First-principles data

- aluminum nitride AlN [P6_3/mmc, hexagonal]: GW (G₀W₀@PBE) theoretical electronic band gap 6.33 eV; vs expt.: AlN (wurtzite, P63mc): band gap = 6.2 eV (300 K, direct)
- sodium lithium sulfide Na5LiS6 [Amm2, orthorhombic], under biaxial strain of +2.4% in the (010) plane: PET-MAD-S 1.6 (machine-learned potential) atomic volume 22.2 A^3/atom
- Co6ZrSnGe5 [P-6m2]: PET-OMat-S (machine-learned potential) C44 64.35 GPa
- ordered Ge0.25Si0.75 [Pmc2_1, orthorhombic], +2.25% shear deformation between [001] and [100]: GFN1-xTB (tight binding) (remark: without LO-TO splitting) ω_max(Γ) 436 cm⁻¹; vs expt.: Ge0.25Si0.75 (diamond-type random alloy, Fd-3m): highest zone-centre phonon = 502 cm⁻¹ (film, 300 K, Raman scattering)
- niobium phosphide NbP [I4_1md, tetragonal]: LDA lowest ω_opt(Γ) (< 0 if imaginary) 188.2 cm⁻¹
- NiGe [P63/mmc]: MACE-MPA-0 (machine-learned potential) formation energy from the elements -0.27 eV per atom
- ordered W0.25Mo0.75S1.5Se0.5 [Cm, monoclinic]: PET-OMAD-S+D3(BJ) (machine-learned potential) (remark: without LO-TO splitting) ω_max(Γ) 452 cm⁻¹
- Al8C3Ge3 [C2/m]: SevenNet-0 (machine-learned potential) (remark: doubtful: it relaxed to a cell whose proportions differ from the given one's by over 8%; without LO-TO splitting) ω_max(Γ) 665 cm⁻¹